Computed values

* cubic calcium titanium trioxide in Pm3̄m: r2SCAN+rVV10 energy of formation -3.44 eV per atom [measured: CaTiO3 (perovskite, Pnma): formation enthalpy = -1658.5 kJ/mol (298 K)]
* α-Sn in Fd-3m: r2SCAN meta-GGA isotropic shear modulus 25.7 GPa, isotropic Young's modulus 64.4 GPa, isotropic Poisson's ratio 0.250, elastic constant C11 66.8 GPa, elastic constant C12 31.0 GPa, elastic constant C13 31.0 GPa [measured: C11 = 69 GPa (gray tin, 300 K), C12 = 29.3 GPa (inelastic neutron scattering); Sn (I41/amd): Young's modulus = 49.9 GPa (cast), Poisson's ratio = 0.33 (293 K, annealed); Sn (β, I41/amd): shear modulus = 18.4 GPa (293 K)]